Q: What does r2SCAN meta-GGA give for a neutral Sn vacancy in SnGe3SSe3 (R3m) (32-atom cell)?
A: The calculated largest spacing between adjacent energy levels near the Fermi level is 0.740 eV and the calculated HOMO-LUMO energy gap ΔE_HL is 0.000 eV.

Q: What does r2SCAN meta-GGA give for Al2PAs (P3m1)?
A: The calculated largest spacing between adjacent energy levels near the Fermi level is 1.980 eV and the calculated HOMO-LUMO energy gap ΔE_HL is 1.980 eV.

Task: estimate the DFT (PBE) result for ordered Sn0.5Ge0.5Si2N4 (R3m).
Answer: calculated largest spacing between adjacent energy levels near the Fermi level 2.114 eV and calculated HOMO-LUMO energy gap ΔE_HL 2.114 eV

Q: What does revPBE give for a neutral Al-on-Ga antisite in monoclinic GaAlO3 (30 atoms per supercell)?
A: The calculated largest spacing between adjacent energy levels near the Fermi level is 3.237 eV and the calculated HOMO-LUMO energy gap ΔE_HL is 3.237 eV.
As measured, GaAlO3 (alloy, R-3c) has a band gap of 6.45 eV (film, XPS energy-loss onset).

Task: estimate the DFT (PBEsol) result for Be-site Ga in BeF2 (P6222) (1 of 9 replaced).
Answer: calculated largest spacing between adjacent energy levels near the Fermi level 4.133 eV and calculated HOMO-LUMO energy gap ΔE_HL 0.679 eV

Q: What does PBE+D3 give for phenacite-type Ge3N4?
A: The calculated largest spacing between adjacent energy levels near the Fermi level is 1.996 eV and the calculated HOMO-LUMO energy gap ΔE_HL is 1.996 eV.

Task: estimate the HSE06@PBE result for neutral He in an interstitial position in Li2ZrTeO6 (R3) (40 atoms per supercell).
Answer: calculated largest spacing between adjacent energy levels near the Fermi level 4.852 eV and calculated HOMO-LUMO energy gap ΔE_HL 4.852 eV
As measured, undoped Li2ZrTeO6 (R3) has an optical gap of 4.06 eV (at an unstated temperature).

Task: estimate the PBE0@PBE result for a neutral Al monovacancy in cubic AlN (F-43m) (54 atoms per supercell).
Answer: calculated largest spacing between adjacent energy levels near the Fermi level 1.843 eV, calculated HOMO-LUMO energy gap ΔE_HL 1.040 eV, total spin moment m_s of the cell 2.999 μ_B and maximum atom-resolved spin moment 0.225 μ_B
In experiments on undoped AlN (zinc blende, F-43m), the band gap is 5.34 eV (indirect).

Q: What does DFT (PBEsol) give for a sheet of CdCl2?
A: The calculated largest spacing between adjacent energy levels near the Fermi level is 3.976 eV and the calculated HOMO-LUMO energy gap ΔE_HL is 3.976 eV.

Task: estimate the HSEsol result for a neutral Zr-on-Ti antisite in Ti2ZrS6 (P-3m1) (36 atoms per supercell).
Answer: calculated largest spacing between adjacent energy levels near the Fermi level 0.841 eV and calculated HOMO-LUMO energy gap ΔE_HL 0.841 eV

Q: What does r2SCAN meta-GGA give for N-site C (next to 2 Ga and 2 Sc) in ScGa3Al2N6 (Cm) (C doping level: 5.56%)?
A: The calculated largest spacing between adjacent energy levels near the Fermi level is 1.614 eV and the calculated HOMO-LUMO energy gap ΔE_HL is 1.298 eV.

Q: What does optB88-vdW give for Se-site P (site 2 of 5) in ordered MoSe1.25S0.75 (Cm) (P doping level: 10%)?
A: The calculated largest spacing between adjacent energy levels near the Fermi level is 0.406 eV and the calculated HOMO-LUMO energy gap ΔE_HL is 0.000 eV.